First-principles data

Formula  Space group  Case  Functional  Remark  Result  measured
KUF6  R-3  -  PBEsol  -  elastic stiffness constant C44 4.20 GPa; Poisson's ratio (Hill) 0.285; speed of sound (longitudinal, polycrystalline) 2.005 km/s; transverse wave speed cT in a polycrystalline solid 1.100 km/s; Debye characteristic temperature from elastic data 142.5 K  -
CoPd₂Pt  I-4m2  -  HSE12  -  highest spin magnetic moment among all atomic sites 2.651 μB  -
CFe₂Ga  P-6m2  ε_biax = -1% in the (10-10) plane  r²SCAN  -  N(E) within ~0.4 eV of EF 0.466 states/eV per atom; highest spin magnetic moment among all atomic sites 1.587 μB; energy relative to the unstrained structure 2.298 meV/atom; mean in-plane stress σ∥ (positive = tensile) -3.630 GPa  -
OSmSn  P4/nmm  -  HSE12s  -  N(E) within ~0.2 eV of EF 0.172 states/eV per atom; spin polarization near the Fermi level -3.32 %; highest spin magnetic moment among all atomic sites 4.905 μB  -
CrHf₂N₅Zr₂  Immm  AFM, alternating (110) planes  PBEsol  -  theoretical bandgap energy 0.00 eV  -
Al₂Ga₂S₅Se  C2  ε_biax = +1.5% in the (001) plane  HSE06  doubtful  electron effective mass 0.14 m_0  -
HfTaZr  P4/nmm  -  RPA@r2SCAN  doubtful: it includes the strain energy of another functional's geometry  energy per atom referenced to the P3m1 structure 26.11 meV/atom  -
ClScTe  Pmmn  -  r²SCAN  -  theoretical direct gap Eg,dir 0.940 eV  -
Kr  Fm-3m  -  r2SCAN+rVV10  -  median photon energy of the optical transitions 13.43 eV; structural energy difference ΔE relative to the hcp phase 0.02 meV/atom  -
B2 RuAl  Pm-3m  +4.5% shear strain between [001] and [110]  PBEsol+DMFT  -  highest long-lived on-site d-electron moment in the paramagnetic (PM) phase 0.141 μB; maximum instantaneous local moment of a d shell 1.406 μB; quasiparticle mass enhancement 1.208  -
alpha-YSF  P4/nmm  -  MS-B86bl  -  mean atomic volume 16.6 Å3/atom  YSF (P63/mmc): volume = 19.75 Å³/atom (diffraction)
CoCu₄Ni₃  P4mm  -  EAM (force field)  -  elastic stiffness constant C44 96.64 GPa; Poisson's ratio (Hill) 0.290; speed of sound (longitudinal, polycrystalline) 5.049 km/s; transverse wave speed cT in a polycrystalline solid 2.748 km/s; Debye characteristic temperature from elastic data 405.4 K  -